First-principles data

compound  space group  case  functional  remark  result  measured
Ca$_{5}$H$_{5}$BrCl$_{9}$  P1  far configuration  DFT (r2SCAN)  doubtful: it includes the strain energy of another functional's geometry  pair association energy (negative favors association) -0.001 eV  -
ordered Sn$_{0.0625}$Ge$_{0.1875}$Si$_{0.75}$  Cm  neutral silicon vacancy (site 3 of 12), 48-atom supercell, referenced to the pure elements  DFT (r2SCAN)  doubtful  defect formation energy 3.59 eV  -
Cs2PdH4  P42/mnm  -  DFT (PBEsol)  -  volume per atom 23.2 Å^3/atom  -
Al$_{4}$GaAs$_{2}$Sb$_{3}$  I$\bar{4}$m2  (100)-oriented surface, 4.2 Å thick film  DFT (r2SCAN)  -  electron affinity 3.85 eV  -
Ni$_{4}$Pt$_{3}$Co$_{2}$  C2/m  -  PET-OMat-S (machine-learned potential)  -  Voigt–Reuss–Hill shear modulus 88.76 GPa; Hill Young's modulus E$_{H}$ 230.9 GPa; Poisson's ratio (Voigt–Reuss–Hill average) 0.301; polycrystalline longitudinal sound velocity 4.753 km s⁻¹; S-wave velocity of the polycrystalline material 2.538 km s⁻¹; Debye temperature from elastic constants 363.1 K  -
Co$_{3}$ZrHf$_{2}$  P4/mmm  nickel incorporated on the cobalt sublattice (14-fold site), 1 in every 12 substituted  DFT (PBEsol)  -  energy of substitution -0.13 eV  -
ordered Mg$_{0.2}$Hg$_{0.8}$Te  Cm  -  DFT (r2SCAN)  -  length of lattice vector a 8.033 angstrom; cell parameter along the b axis 4.643 angstrom; lattice constant c 19.06 angstrom  -
Cu6Zn  R-3  -  DFT (PBEsol)  -  heat of formation -0.04 eV atom⁻¹  -
Heusler AlCo$_{2}$Nb  Fm$\bar{3}$m  -  DFT (PBEsol)  -  density of states N(E) averaged over approximately E$_{F}$ ± 0.4 eV 0.524 states/eV per atom; largest local magnetic moment (spin contribution) 1.009 μB  ordered moment = 0.67 μB (for Co)
BiSbSe$_{3}$  Pmn2$_{1}$  two-dimensional structure, 1 ML  HSEsol  -  calculated minimum direct band gap 1.447 eV  -
SrAgO2  P4/mmm  Mn substituting for Ag, 1 in 8  hybrid DFT (HSE06)  doubtful: the cells may differ in a second way, such as a distortion that only some of them made, so their differences needn't come from the stated change  energy of substitution -4.63 eV  -
AuAgCs$_{2}$Br$_{3}$Cl$_{3}$  Fmm2  -  optB88-vdW  -  volume per atom 30.5 Å^3/atom  -
Cd$_{2}$KF$_{5}$  Immm  (100)-oriented surface, 5.2 Å thick film  HISS  -  valence band maximum below the vacuum level 8.78 eV  -
Ba$_{8}$Sb$_{5}$Te  I$\bar{4}$  -  MS-B86bl  -  density of states N(E) averaged over approximately E$_{F}$ ± 0.4 eV 0.745 states/eV per atom  -
yttrium orthoaluminate  Pnma  tantalum incorporated on the yttrium sublattice, 1 in every 8 substituted  hybrid DFT (HSE06)  -  energy of substitution 6.57 eV  -
Pt2CuAl  Pmmm  -  DFT (r2SCAN)  -  calculated band gap E$_{g}$ 0.00 eV  -
Bi$_{3}$PS$_{3}$  P2$_{1}$/m  neutral phosphorus vacancy, 28-atom supercell, referenced to the pure elements  DFT (r2SCAN)  -  defect formation energy 1.39 eV  -
CoFe$_{4}$  P$\bar{3}$m1  -  r²SCAN+rVV10  -  density of states N(E) averaged over approximately E$_{F}$ ± 0.4 eV 1.421 states/eV per atom  -
titanium disulfide  I4$_{1}$/amd  tin incorporated on the titanium sublattice, 1 in every 8 substituted  hybrid DFT (HSE06)  -  calculated largest energy gap near the Fermi level 0.254 eV; calculated E$_{LUMO}$ − E$_{HOMO}$ 0.254 eV  undoped TiS2 (P-3m1): band gap = 0.2 eV (approximate, degenerate semiconductor)
W$_{2}$CuYO$_{8}$  P$\bar{1}$  -  vdW-DF  -  volume per atom 13.6 Å^3/atom  W2CuYO8 (P1): volume = 12.59 Å³/atom (diffraction)
D0c AlPt$_{3}$  -  -  MACE-MPA-0 (machine-learned potential)  -  volume per atom 15.1 Å^3/atom  -
InTi$_{5}$  Cmmm  (010)-oriented surface, 12.5 Å thick film  DFT (r2SCAN)  -  γ$_{surf}$ 2.22 J/m2  -
ZnCu$_{2}$SiS$_{3}$Se  Cm  (010)-oriented surface, 3.7 Å thick film  DFT (r2SCAN)  -  calculated band gap E$_{g}$ 2.29 eV  -
SnIn$_{3}$AuSb  Pmm2  zinc incorporated on the tin sublattice, 1 in every 4 substituted  DFT (r2SCAN)  -  energy of substitution -0.32 eV  -
Ba2PbF6  Immm  -  DFT (PBEsol)  -  directionally averaged hole effective mass (harmonic mean) 2.998 m0; Voigt–Reuss–Hill shear modulus 24.68 GPa; Hill Young's modulus E$_{H}$ 65.85 GPa; Poisson's ratio (Voigt–Reuss–Hill average) 0.334; polycrystalline longitudinal sound velocity 4.086 km s⁻¹  -
ZrMnLi$_{2}$Se$_{4}$  P2/m  neutral manganese vacancy, 32-site supercell  DFT (r2SCAN)  not the ground state  avg. 1NN radial relaxation around the defect (+ outward, − inward) 0.085 angstrom; displacement d$_{max}$ of the most displaced host atom 0.183 angstrom  -
ZrNbCN  P4mm  -  DFT (r2SCAN)  -  density of states N(E) averaged over approximately E$_{F}$ ± 0.4 eV 0.336 states/eV per atom  -
CoTaTe$_{5}$  Cmcm  two-dimensional structure, 1 ML  DFT (PBEsol)  -  workfunction 4.96 eV  -
Au$_{2}$CaGe$_{2}$  Fmmm  -  mBEEF  -  density of states N(E) averaged over approximately E$_{F}$ ± 0.4 eV 0.302 states/eV per atom  -
L12 Ru$_{3}$Nb  -  silicon incorporated on the ruthenium sublattice, 1 in every 24 substituted  DFT (r2SCAN)  -  density of states N(E) averaged over approximately E$_{F}$ ± 0.4 eV 0.982 states/eV per atom  -
ScY$_{4}$As$_{5}$  I4/m  -  DFT (r2SCAN)  -  length of lattice vector a 9.102 angstrom; lattice constant c 5.770 angstrom; mass per unit volume 5.386 g cm⁻³; avg. NN distance r$_{NN}$ 2.838 angstrom; min. internuclear distance 2.806 angstrom  -
YCaPTe  R3m  -  DFT (r2SCAN)  -  volume per atom 27.4 Å^3/atom  -